DFT results

We ran WC on HgTe in P3221 (at 1 GPa) and found that its V/N is 29.1 Å3/atom. Experiment gives HgTe (F-43m) at ambient pressure a volume of 33.50 Å³/atom (diffraction).
When Au7GeSi in No. 156 is calculated with PET-OMat-S (machine-learned potential), the formation energy is 0.08 eV/atom.
When TiSn3Se8 in No. 12 is calculated with r²SCAN+D3(BJ), the formation energy is -0.62 eV/atom.
We ran PBE+U on RbFeO2 (rubidium ferrite) in No. 33 and found that its a-axis length is 5.964 Å, its b is 8.160 Å and its length of lattice vector c is 5.935 Å.
We ran DFT (PBEsol) on Sn2CGe in Pmm2 (at 3 GPa) and found that its a-axis length is 3.210 Å, its b is 4.278 Å, its length of lattice vector c is 5.929 Å, its ρ_calc is 6.568 g/cm³, its ⟨d_NN⟩ is 2.209 Å and its smallest first-neighbour distance of carbon is 1.965 Å.
When Sn7Si in P3m1 (+0.75% biaxial strain in the (10-10) plane) is calculated with PET-OMAD-S (machine-learned potential), the energy difference ΔE with respect to the unstrained lattice is 0.927 meV/atom and the avg. in-plane stress (+ = tension) is 0.590 GPa.
When ordered InSbS1.5Te1.5 in No. 8 is calculated with LAK (remark: doubtful), the hole eff. mass (directional harmonic avg.) is 0.434 m₀.
We ran optB88-vdW on SrIrCd4 in No. 51 (+3% biaxial strain in the (001) plane) and found that its theoretical bandgap energy is 0.00 eV.
When Ag7CuNi4Sn4 in No. 6 is calculated with MACE-MPA-0 (machine-learned potential), the bulk elastic modulus is 83 GPa.
We ran DFT (PBE) on Hf5ZrN6 in No. 187 (-2.4% biaxial strain in the (11-20) plane) and found that its (11-20) out-of-plane strain is 1.340 %.
We ran DFT (PBE) on TaGeSi in No. 107 (+2% uniaxial strain along [110]) and found that its mean ε_trans is -0.207 %.
We ran GW (G0W0 from PBEsol) on tetragonal lead(II) titanate and found that its theoretical lowest direct bandgap is 4.009 eV.
When Cs2CoC2O6 in No. 43 is calculated with PBE+U, the net spin moment is 0.00 Bohr magnetons per atom.
We ran MACE-MPA-0 (machine-learned potential) on HfTi2N3 in No. 164 (-0.8% biaxial strain in the (11-20) plane) and found that its V/N is 10.2 Å3/atom.
When GaN (gallium mononitride) is calculated with DFT (LDA), the theoretical bandgap energy is 1.97 eV. Experiment gives GaN (P63mc) a band gap of 3.4 eV (wurtzite, at Γ).
When MnFeNi2 in I-4m2 (+1.5% uniaxial strain along [100], other dimensions held) is calculated with MEAM (force field) (remark: not the ground state), the energy difference ΔE with respect to the unstrained lattice is 1.738 meV/atom and the σ_uniaxial (tensile > 0) is 3.169 GPa.